Computed values

When HfMo2O8 [P-31c] is calculated with HSE06, the theoretical min. direct gap is 4.76 eV.

When a (0001)-oriented surface of tantalum niobium carbide Ta2NbC2 [R-3m, no. 166] (slab: large) is calculated with RPBE, the RPBE adsorption energy of H is -0.91 eV.

When alacranite (As8S9) [P2/c, no. 13] is calculated with HSE06, the theoretical min. direct gap is 2.40 eV and the theoretical E_g^SOC is 2.40 eV.

We ran an estimate of Ce³⁺'s light (r2SCAN+U ΔSCF and a learned potential's force constants, scaled to measurement) on the sodium calcium lutetium fluoride NaCaLuF6 [P3, no. 143] and found that its estimated photon energy of 5d → 4f emission from trivalent cerium is 4.78 eV.

We ran r²SCAN on the (130) surface of Nb4GaC2 [Cmcm] and found that its WF is 4.3 eV.

We ran DD-r2SCANH with spin-orbit coupling on 2H-WSe2 [P63/mmc] and found that its theoretical bandgap is 1.4 eV. In the lab, it shows a band gap of 1.3 eV (2H, time-resolved ARPES).

When ordered InTe0.5S2.5 [P1, no. 1] is calculated with r²SCAN, the net magnetic moment μ is 0.0 μB per atom.

We ran HSE06 on the dysprosium indium telluride Dy2InTe [Cmcm, no. 63] (remark: 4f levels left out) and found that its theoretical bandgap is 0.0 eV.

We ran r2SCAN+rVV10 on the barium zirconium oxide Ba2Zr7O16 [R-3, no. 148] and found that its elongation of the crystal's equilibrium form is 1.38, its flatness of the equilibrium crystal shape is 1, its relative area of the most exposed facet family in the Wulff construction is 84 %, its average surface energy γ_avg of the Wulff particle is 1.11 J m-2, its formation energy of a 5 nm nanoparticle is -3.581 eV atom⁻¹ and its equilibrium morphology sphericity is 0.84.

When the C interstitial in barium nickel oxide BaNiO2 [Cmcm, no. 63] is calculated with r2SCAN+U, the binding energy of a single interstitial C atom is -1.95 eV, the volume occupied by a single inserted C atom is 13.7 Å³ and the Δμ_tot of the cell upon incorporation of a single C atom is 0.00 Bohr magnetons.

When a (114)-oriented surface of Ti5Al11 intermetallic [P4mm, no. 99] is calculated with RPBE (remark: on the second side of (114), with the saddle 0.45 eV below the gas), the RPBE activation energy for N2 dissociation from the gas phase is 0.00 eV.

When ZnRuO4 [I-4] is calculated with r²SCAN, the K_0 is 10 GPa.